Simulation summary

As measured, Ni2CuAl (alloy, Pm-3m) has a formation enthalpy of -155.6 kJ/mol (high-temperature direct reaction calorimetry). With SevenNet-l3i5 (machine-learned potential), we obtain for Ni2CuAl (I-4m2) an enthalpy of formation of -0.35 eV atom⁻¹.
Calculations on the Ba5As2(0 0 1) surface (C2/c) (4.3 Å slab) with r2SCAN yield a vacuum work function of 2.07 eV.
With BEEF-vdW, we obtain for Cl on the N site (site 4 of 4) in Hf5TiN6 (P2/m) (1 of 12 replaced) a density of states N(E) averaged over approximately EF ± 0.4 eV of 0.357 states/eV per atom.
With BEEF-vdW, we obtain for the (100) surface of Na2InGaSe4 (I-4) (13.4 Å film) a computed band-gap energy of 1.41 eV.
With PBEsol, we obtain for the La2NiSb(0 1 0) surface (Pnma) (6.7 Å slab) a density of states N(E) averaged over approximately EF ± 0.2 eV of 0.918 states/eV per atom.
With HSE06, we obtain for a neutral Te vacancy (site 3 of 4) in Ba2GeTe5 (Cm) (32-atom cell, from the pure elements) (remark: doubtful: it includes the strain energy of another functional's geometry) a defect formation energy of 0.10 eV.
With r2SCAN, we obtain for the (110) surface of BaRu2O8 (C2/m) (14.1 Å film) a magnetic moment per atom of 0.18 Bohr magnetons per atom.
Calculations on SrPdSb (P63/mmc) with PBEsol yield an incompressibility of 61 GPa.
Calculations on the TaAlB(1 0 0) surface (Cmcm) (6.6 Å slab) with HSE06 (remark: doubtful: it includes the strain energy of another functional's geometry) yield a surface energy per unit area of 3.07 J/m^2.
Calculations on an ultrathin sheet of In2SiS3 (P-1) (1 ML) with r2SCAN+rVV10 (remark: doubtful: it includes the strain energy of another functional's geometry) yield an enthalpy of formation of -0.52 eV atom⁻¹.
Calculations on the Mg2La3In4(1 1 0) surface (C2/m) (9.0 Å slab) with HSE06 yield a vacuum work function of 3.19 eV.
With HSE06, we obtain for the (010) surface of Pd4CuSn (C2/m) (17.2 Å film) a vacuum work function of 4.38 eV.
With PBEsol, we obtain for the (100) surface of Ni4Au2Sn7 (C2/m) (6.6 Å film) a vacuum work function of 4.60 eV.
Calculations on a neutral Fr vacancy (7-fold site) in Fr2Se3 (Cc) (30-atom host supercell, Se-rich regime) with PBEsol yield a defect formation energy of 0.69 eV.
Calculations on Zr substituting for Y in YFeIn5 (Pmmm) (1 in 4) with PBEsol yield a cell length a of 4.507 Å, a length of lattice vector b of 4.501 Å, a c-axis length of 7.418 Å, a ⟨d⟩ from the doped site to its 12 NNs of 3.164 Å and a per-atom volume change ΔV/V0 of -1.543 %.
Calculations on Cd on the Sb site in a sheet of ScSbSe3 (1 of 4 replaced) with SevenNet-l3i5 (machine-learned potential) yield an energy of substitution of -0.41 eV.
With HSE06, we obtain for the (110) surface of NbRuNiAl (F-43m) (4.3 Å film) a computed band-gap energy of 0.00 eV.
With PBEsol, we obtain for a neutral Ni-on-Mg antisite (site 1 of 3) in Mg5Ni3O8 (R-3m) (32-atom cell, from the pure elements) (remark: doubtful: two programs disagree under PBEsol) a defect formation energy of 4.46 eV.
Calculations on KCaBiI6 (P312) with HSE12s yield a computed band-gap energy of 3.66 eV.
With optB88-vdW, we obtain for the Ca2YAg(1 1 0) surface (P4mm) (5.2 Å slab) a vacuum work function of 2.86 eV.
Calculations on the Sc2PdCu2(1 0 1) surface (P4/mbm) (12.3 Å slab) with PBEsol yield a vacuum work function of 3.28 eV.
With r2SCAN, we obtain for Sb on the Cd site (next to 3 S and 1 Te) in Cd2Zn4S3Te3 (P3m1) (1 of 8 replaced) a total spin magnetic moment of the cell of 1 Bohr magnetons and a largest atomic spin magnetic moment of 0.342 Bohr magnetons.
With HSE06, we obtain for the Sc3GeS2(11-20) surface (P-3m1) (5.6 Å slab) (remark: doubtful: it includes the strain energy of another functional's geometry) a surface energy per unit area of 1.30 J/m^2.
Calculations on V3CrPt12 (Im-3m) with PBEsol yield an enthalpy of mixing ΔH_mix from the Pm-3m end members VPt3 and CrPt3 of -15.35 meV atom⁻¹, an isotropic shear modulus μ (Hill approximation) of 125.6 GPa, an E_VRH of 326.6 GPa, a maximum zone-centre phonon frequency ω_max of the modelled cell of 220.1 cm-1, a ν (Hill average) of 0.300 and a polycrystalline longitudinal sound velocity of 4.907 km/s.
With r2SCAN, we obtain for ZrTaNb9 (Cm) a density of states N(E) averaged over approximately EF ± 0.4 eV of 1.383 states/eV per atom and an enthalpy of mixing ΔH_mix from the C2/m end members Ta2Nb9 and Zr2Nb9 of 8.509 meV atom⁻¹.
Calculations on YRh2Ga2 (P4/nmm) with PET-OMAD-S (machine-learned potential) yield a lowest zone-center optical phonon frequency (negative if imaginary) of 39.51 cm-1.
Calculations on the B4CO4(1 1 0) surface (I-4) (4.0 Å slab) with LDA yield a conduction band minimum below the vacuum level of 4.24 eV.
With HSE06, we obtain for the Mg4Pd2GaAl(11-20) surface (P-6m2) (10.9 Å slab) a vacuum work function of 4.23 eV.
When Mo2Ga2C (P63/mmc) is measured, the bulk modulus is 139 GPa (synchrotron X-ray diffraction in a diamond anvil cell). Calculations on Mo2Ga2C (P63/mmc) with GAM yield an incompressibility of 150 GPa.
Calculations on CaPtGa2 (Cmcm) with r2SCAN+SOC yield a density of states N(E) averaged over approximately EF ± 0.2 eV of 0.386 states/eV per atom.
With HSE06, we obtain for Ni substituting for Ir (site 2 of 2) in SrIr2P2 (P32) (1 in 18) a computed largest energy gap near the Fermi level of 0.254 eV and a computed E_LUMO − E_HOMO of 0.000 eV.
Calculations on Sc2HfGe2 (P4/mbm) with PBEsol yield an enthalpy of formation of -0.78 eV atom⁻¹.